Calculated properties

4H-SiC (P63mc), +1.5% biaxial strain in the (0001) plane, other dimensions held by SCAN → hole mass (harmonic mean over directions) 0.574 m_e [measured: unstrained SiC (4H, P63mc): hole mass 1 m_e (300 K)]
rock-salt CdS by rSCAN → calculated smallest direct gap 2.319 eV [measured: CdS (P63mc): band gap 2.4 eV (bulk)]
hexagonal Mn3Fe3Cd2 (P-6m2, #187) by PET-OMat-S (machine-learned potential) (remark: without LO-TO splitting) → highest zone-center phonon frequency 237 cm⁻¹
rhombohedral NbMoGa10 (R-3, #148) by WC → density of states within about 0.4 eV of the Fermi level 0.250 states/eV per atom
orthorhombic MgSnV2O8 (Amm2, #38) by HSE → calculated band gap 2.17 eV
hexagonal ZrN (P6_3/mmc, #194), (0001)-plane biaxial strain: +3% by optB88-vdW → density of states within about 0.2 eV of the Fermi level 0.248 states/eV per atom
β-Si3N4 (P6_3/m, #176), P63 starting geometry by GGA-PBE → energy relative to the P63/m structure 0.00 meV/atom
W2MoO9 (P-3m1) by GGA-PBEsol (remark: doubtful: the gap is so narrow that the bands may be inverted) → hole mass (harmonic mean over directions) 1.682 m_e
trigonal ScAl3O6 (P-3m1, #164), at 12 gigapascals by TPSS → mean electron effective mass 1.80 electron masses
orthorhombic Si2N2O (Cmc2_1, #36) by MACE-MPA-0 (machine-learned potential) → lowest optical phonon at the zone centre (negative if imaginary) 164.9 cm⁻¹
orthorhombic HfNbO4 (Pmn2_1, #31) by GGA-PBE → density of states within about 0.4 eV of the Fermi level 0.384 states/eV per atom
monoclinic Pd2IrPtGe4 (Pm, #6) by GGA-PBEsol → mean distance from the Ir site to its 6 nearest neighbours 2.523 Å
tetragonal ordered InP0.5As0.5 (P-4m2, #115) by GGA-PBE → volume 27.8 Å³ per atom
tetragonal LaCrAsS (P4/nmm, #129) by PET-OMat-S (machine-learned potential) → bulk modulus 42 GPa
monoclinic ordered Ta0.25Nb0.75O2 (C2/m, #12) by GGA-PBE → density of states within about 0.4 eV of the Fermi level 0.469 states/eV per atom
rhombohedral ordered In0.5Ga0.5N (R-3m, #166) by r²SCAN → calculated smallest direct gap 1.196 eV [measured: In0.5Ga0.5N (alloy, wurtzite, P63mc): band gap 1.75 eV (film, 295 K, optical absorption)]
monoclinic InGa2N3 (Cm, #8) by HSE06@PBE → calculated band gap 1.85 eV
trigonal HfTiVN3 (P3m1, #156) by GGA-PBE (remark: doubtful) → density of states within about 0.2 eV of the Fermi level 0.508 states/eV per atom
tetragonal ordered Hf0.25Zr0.75S2 (P-4m2, #115), at 3 gigapascals by HSE06@PBE → calculated smallest direct gap 1.847 eV
monoclinic ordered TiSi0.875Ge0.125 (P2/m, #10) by PET-OMAD-S (machine-learned potential) (remark: doubtful) → bulk modulus 131 GPa
rhombohedral CuAlC2O6 (R-3, #148), (0001)-plane biaxial strain: -0.75% by MACE-MPA-0 (machine-learned potential) → volume 9.7 Å³ per atom
orthorhombic Cs2Ca2Cl5Br (Cmmm, #65) by PET-OMAD-S (machine-learned potential) (remark: without LO-TO splitting) → highest zone-center phonon frequency 265 cm⁻¹
tetragonal BaCu2O2 (I4_1/amd, #141), (100)-plane biaxial strain: -4.5% by LDA+U → hole mass (harmonic mean over directions) 0.684 m_e, energy relative to the unstrained cell 41.55 meV/atom, mean in-plane stress, positive in tension -10.01 GPa
monoclinic MnZn2Bi2O8 (P2_1/c, #14) by r²SCAN → net magnetic moment 0.09 μB per atom
orthorhombic NaGd4FeO8 (Cmmm, #65) by PBE+U → formation energy -2.99 eV per atom
monoclinic ordered Cd0.25Zn0.75Se (Cm, #8), at 12 gigapascals by PBE+D3(BJ) → hole mass (harmonic mean over directions) 0.299 m_e
LaCu2 (P6/mmm) by GGA-PBEsol → volume 19.8 Å³ per atom [measured: volume 20.76 Å³/atom (diffraction)]
NbSSe, atomically thin sheet, +1.5% in-plane uniaxial strain perpendicular to the shortest lattice vector, other dimensions fixed by GGA-PBE → calculated band gap 0.00 eV
Cu4Ag2GaSn (Amm2), +2% biaxial strain in the (010) plane by MACE-MPA-0 (machine-learned potential) → energy relative to the unstrained cell 1.521 meV/atom, mean in-plane stress, positive in tension 0.785 GPa
Zn3InGaO6 (R3m) by MACE-MPA-0+D3(BJ) (machine-learned potential) → formation energy -1.59 eV per atom
C11b NbSi2, (001)-plane biaxial strain: +1% by PET-OMat-S (machine-learned potential) → volume 15.1 Å³ per atom [measured: unstrained NbSi2 (P6222): volume 14.60 Å³/atom (diffraction)]
tetragonal PbTiO3 (P4mm, #99), -0.75% uniaxial deformation along [110] by GGA-PBE → volume 14.1 Å³ per atom [measured: unstrained PbTiO3 (P4mm): volume 12.62 Å³/atom (298 K, diffraction)]